1. Ce2CoIn8 (space group P4/mmm): DFT (r2SCAN) average volume per atom 24.1 Å3/atom [lab value: volume 23.98 Å³/atom (diffraction)]
2. CeMn2Ge2 (space group I4/mmm): DFT (r2SCAN) average volume per atom 19.0 Å3/atom
3. ScVO2Br2 (space group Pmm2): r²SCAN+U+rVV10 average volume per atom 19.1 Å3/atom
4. Mg2IrAu (space group I4/mmm): DFT (r2SCAN) average volume per atom 15.8 Å3/atom
5. B2 MnRh: DFT (r2SCAN) average volume per atom 14.0 Å3/atom [lab value: volume 14.20 Å³/atom (diffraction)]
6. RbK3Pd2P2 (space group Pm): r²SCAN+rVV10 average volume per atom 26.5 Å3/atom
7. LiSr2PuO6 (space group P21/c): DFT (r2SCAN) average volume per atom 13.5 Å3/atom
8. SrInPuCl6 (space group P-31c): r²SCAN+rVV10 average volume per atom 32.9 Å3/atom
9. Ti3Co2Al3 (space group P-62m): DFT (r2SCAN) average volume per atom 14.6 Å3/atom
10. NaAcF4 (space group P4/mmm): DFT (r2SCAN) average volume per atom 16.2 Å3/atom
11. LaMg8Ni4 (space group I4/mmm): DFT (r2SCAN) average volume per atom 17.9 Å3/atom
12. La3Cu2B2N3 (space group I4/mmm): DFT (r2SCAN) average volume per atom 14.6 Å3/atom
13. BiAlS2 (space group P2/c): DFT (r2SCAN) average volume per atom 22.0 Å3/atom
14. LuNpPO (space group Pmc21): DFT (r2SCAN) average volume per atom 22.6 Å3/atom
15. V3Mo2Fe (space group P4/mmm): DFT (r2SCAN) average volume per atom 13.8 Å3/atom
16. Na3Sm2TmS6 (space group C2/m): DFT (r2SCAN) average volume per atom 23.1 Å3/atom
17. Ba2YTaS6 (space group R-3m): r²SCAN+rVV10 average volume per atom 26.1 Å3/atom
18. SrFe4O8 (space group P-1): r²SCAN+U average volume per atom 13.8 Å3/atom
19. CaAu2F8 (space group P4/mcc): DFT (r2SCAN) average volume per atom 16.1 Å3/atom
20. Ca2Pd3ZnGa4 (space group P-4m2): DFT (r2SCAN) average volume per atom 18.9 Å3/atom
21. LaRu2 (space group P63/mmc): DFT (r2SCAN) average volume per atom 18.8 Å3/atom [lab value: LaRu2 (Fd-3m): volume 19.10 Å³/atom (diffraction)]
22. RbPbPS4 (space group Pnma): r²SCAN+rVV10 average volume per atom 26.4 Å3/atom [lab value: RbPbPS4 (P212121): volume 26.44 Å³/atom (153 K, diffraction)]
23. LiEuErS3 (space group C2/m): DFT (r2SCAN) average volume per atom 21.5 Å3/atom
24. Zr2V4Co3C3 (space group C2/c): DFT (r2SCAN) average volume per atom 12.0 Å3/atom